Computed values

Q: What does HSE06 give for Sc2GaN3 (P-3m1)?
A: The computed bandgap is 1.9 eV.

Q: What does HSE06@PBE give for monoclinic Al2 As1 Ga2 P3 (Pm, No. 6)?
A: The computed bandgap is 1.9 eV.

Task: estimate the GLLB-SC result for monoclinic Cs1 Rb1 Sc2 Se4 (C2/m, No. 12).
Answer: computed bandgap 3.0 eV

Q: What does PBEsol give for Sc2InGaO6 (R3) (-1.5% biaxial strain in the (0001) plane)?
A: The computed bandgap is 3.9 eV.

Task: estimate the r²SCAN result for monoclinic Ir1 Si4 Ti3 (Pm, No. 6) (-1% [001] uniaxial strain).
Answer: computed bandgap 0.0 eV

Task: estimate the PBEsol result for RbKCu2O4 (Amm2) (+1.6% biaxial strain in the (001) plane, other dimensions held).
Answer: computed bandgap 0.8 eV

Task: estimate the vdW-DF2 result for orthorhombic Mg2 Sc1 Ta1 (Pmm2, No. 25) ((001)-plane biaxial strain: -1%).
Answer: computed bandgap 0.0 eV

Task: estimate the PBEsol result for delafossite ScCuO2 (R-3m, No. 166).
Answer: computed bandgap 2.2 eV
Experimentally, it has an optical gap of 3.88 eV (3-layer polytype, powder, UV-vis absorption spectra).

Q: What does PBE0@PBE give for tetragonal Mg1 O2 Zn1 (P4/mmm, No. 123) ((001)-plane biaxial strain: -1.5%)?
A: The computed bandgap is 4.4 eV.
Measurements on Mg0.5Zn0.5O (alloy) find a band gap of 4.5 eV (film).

Q: What does HSE06@PBE give for hexagonal Te1 Zn1 (P6_3mc, No. 186)?
A: The computed bandgap is 2.2 eV.
Experimentally, Te1 Zn1 (F-43m) has a band gap of 2.26 eV (bulk).

Q: What does LDA give for monoclinic Cl4 Zr1 (P2/c, No. 13) (-1.5% [010] uniaxial strain)?
A: The computed bandgap is 3.3 eV.

Q: What does HSE06@PBE give for rutile GeO2?
A: The computed bandgap is 3.0 eV.
As measured, it has a band gap of 4.68 eV (rutile, 10 K, optical absorption).